Mo₂SSe₃ (P3m1, trigonal), (0001) biaxial strain, ε = -0.75% / MS2 / theoretical direct band gap: 1.246 eV
In₄Al₄NP₇ (Cm, monoclinic) / PBE+D3(BJ) (remark: doubtful: the gap is so narrow that the bands may be crossed or inverted) / theoretical direct band gap: 0.036 eV
cubic WO₃ / GW (G0W0@PBE) / theoretical direct band gap: 2.219 eV [expt.: WO3 (P21/c): smallest direct gap 3.5 eV (direct optical gap, photoelectrochemical)]
Cd₃H₄O₅ (P3̄m1, trigonal) / rev-vdW-DF2 / theoretical direct band gap: 0.855 eV
HfGe₃O₈ (Amm2, orthorhombic) / HSE / theoretical direct band gap: 3.635 eV
ε-FeSi (P2₁3, cubic), external pressure of 8 GPa / GW (G0W0@PBE) (remark: doubtful: the step to a band edge, which was taken from another method's bands, may not hold here) / theoretical direct band gap: 0.203 eV [expt.: FeSi (P213) at ambient pressure: smallest direct gap 0.08 eV (single crystal, 4.2 K, infrared reflectivity and THz spectroscopy)]
RbHClF (Ima2, orthorhombic) / HSE / theoretical direct band gap: 6.573 eV
Ba₂CdHgSe₄ (Pmn2₁, orthorhombic) / TPSS / theoretical direct band gap: 1.144 eV
BiScO₃ (Pnma, orthorhombic) / AM05 / theoretical direct band gap: 2.813 eV
B6As (R-3m) / HSE06@PBE / theoretical direct band gap: 3.497 eV [expt.: B6As (R-3m): smallest direct gap 3.46 eV (film, room-temperature spectroscopic ellipsometry)]
Zn₄Ga₂O₇ (P6₃/mmc, hexagonal) / revTPSS / theoretical direct band gap: 0.949 eV
SnSi7C8 (P3m1), +2.4% biaxial strain in the (0001) plane, other dimensions held / GFN1-xTB (tight binding) / theoretical direct band gap: 2.840 eV
2H delafossite AgCoO₂, (0001) biaxial strain, ε = +2.25% / PBE+U / theoretical direct band gap: 1.930 eV
PbV₂O₆ (Pnma, orthorhombic), under +1.2% shear between [001] and [010] / HSE / theoretical direct band gap: 3.253 eV [expt.: unstrained PbV2O6 (Pnma): band gap 2.6 eV]
MoSSe (P6̄m2, hexagonal) / GLLB-SC / theoretical direct band gap: 1.109 eV
GaPO₄ (I4̄, tetragonal) / HSE06@PBE / theoretical direct band gap: 7.038 eV [expt.: GaPO4 (P3121): band gap 7.1 eV]
GaAl₂Sb₃ (P3m1, trigonal), external pressure of 1 GPa / GW (G0W0@PBE) / theoretical direct band gap: 1.097 eV
AlGaPAs (Pmc21), +3.6% shear strain between [001] and [010] / PBEsol+D3(BJ) / theoretical direct band gap: 1.214 eV
AgCuHgI4 (P222) / HSEsol / theoretical direct band gap: 1.584 eV
CsCdI₂Br (Pmmm, orthorhombic), +2.4% [010] uniaxial strain / HSE06@PBE / theoretical direct band gap: 2.201 eV
LuPb₂AsO₆ (P4/mmm, tetragonal) / HSE / theoretical direct band gap: 1.218 eV
TlRbAu2O4 (Amm2), on the lattice of CsRbAu2O4 / GGA-PBEsol / theoretical direct band gap: 1.696 eV
Ga3AsSb2 (Imm2) / r²SCAN / theoretical direct band gap: 0.310 eV
KLaHf2O6 (Pmm2) / HSE / theoretical direct band gap: 5.394 eV
RuFeTe4 (P2/m), +2% uniaxial strain along [010] / PW91 / theoretical direct band gap: 0.899 eV
Mg₃P₂ (P3̄m1, trigonal), (0001) biaxial strain, ε = -1% / GW (G0W0@LDA) / theoretical direct band gap: 2.668 eV [expt.: unstrained Mg3P2 (Ia-3): band gap 1.6 eV (approximate value)]
K₄SrSe₂I₂ (P4/mmm, tetragonal) / GGA-PBEsol / theoretical direct band gap: 1.790 eV
AlN (P63/mmc), started as NiAs type / HSE / theoretical direct band gap: 6.254 eV [expt.: AlN (F-43m): smallest direct gap 5.93 eV (film, spectroscopic ellipsometry)]
berlinite (AlPO₄), +1.5% [112̄0] uniaxial strain / PBE0@PBE / theoretical direct band gap: 8.443 eV
Mo₂S₂SeTe (P3m1, trigonal) / rev-vdW-DF2 / theoretical direct band gap: 1.202 eV
Mg₄TiSiO₈ (F4̄3m, cubic) / PBE0 / theoretical direct band gap: 7.256 eV
MgZn3O4 (P3m1), +2% biaxial strain in the (0001) plane / GW (G0W0@PBEsol) / theoretical direct band gap: 2.514 eV [expt.: Mg0.25Zn0.75O (alloy, wurtzite, P63mc): band gap 3.8 eV (film, 300 K, optical absorption)]